Calculated properties

According to PBEsol, ScAl3O6 (R3) (remark: without LO-TO splitting) has a highest phonon wavenumber at q = 0 (without LO–TO splitting) of 710 cm⁻¹.
According to PET-OMAD-S (machine-learned potential), Al2 Cu1 Rh1 (P4/mmm, tetragonal) (+2% biaxial (001) strain at constant perpendicular cell length) (remark: without LO-TO splitting) has a highest phonon wavenumber at q = 0 (without LO–TO splitting) of 341 cm⁻¹.
According to PET-OMAD-S (machine-learned potential), Au1 Cl3 Cu2 (P-3m1, trigonal) (remark: without LO-TO splitting) has a highest phonon wavenumber at q = 0 (without LO–TO splitting) of 211 cm⁻¹.
At the MEAM (force field) level, MnFeCo3Ni3 (P-4m2) (remark: without LO-TO splitting) shows a highest phonon wavenumber at q = 0 (without LO–TO splitting) of 298 cm⁻¹.
At the MACE-MPA-0 (machine-learned potential) level, SrPbRhO4 (I4mm) (remark: without LO-TO splitting) shows a highest phonon wavenumber at q = 0 (without LO–TO splitting) of 556 cm⁻¹.
At the PBE level, GaAlN2 (P3m1) (+1.5% biaxial strain in the (11-20) plane, other dimensions held) (remark: without LO-TO splitting) shows a highest phonon wavenumber at q = 0 (without LO–TO splitting) of 656 cm⁻¹.
According to PBE, rock-salt HfN (Fm-3m) (remark: without LO-TO splitting) has a highest phonon wavenumber at q = 0 (without LO–TO splitting) of 488 cm⁻¹.
According to PBE, L10 PtZn (P4/mmm) (-2.4% biaxial strain in the (001) plane) (remark: without LO-TO splitting) has a highest phonon wavenumber at q = 0 (without LO–TO splitting) of 197 cm⁻¹.
According to PET-OMat-S (machine-learned potential), Ni1 Pd1 Si2 Ti2 (P2_1/m, monoclinic) (remark: without LO-TO splitting) has a highest phonon wavenumber at q = 0 (without LO–TO splitting) of 396 cm⁻¹.
According to SevenNet-l3i5 (machine-learned potential), CuBiO2 (R-3m) (remark: without LO-TO splitting) has a highest phonon wavenumber at q = 0 (without LO–TO splitting) of 372 cm⁻¹.
According to MACE-MPA-0 (machine-learned potential), Al2 Hf1 O6 Sn1 (R3, rhombohedral) (remark: without LO-TO splitting) has a highest phonon wavenumber at q = 0 (without LO–TO splitting) of 696 cm⁻¹.
According to PBE, rhombohedral Al4C3 (R-3m, rhombohedral) ((0001) plane strained biaxially by +1.5%) (remark: without LO-TO splitting) has a highest phonon wavenumber at q = 0 (without LO–TO splitting) of 848 cm⁻¹. In experiments on unstrained Al4C3 (R-3m), the highest zone-centre phonon is 864.4 cm⁻¹ (powder, Raman).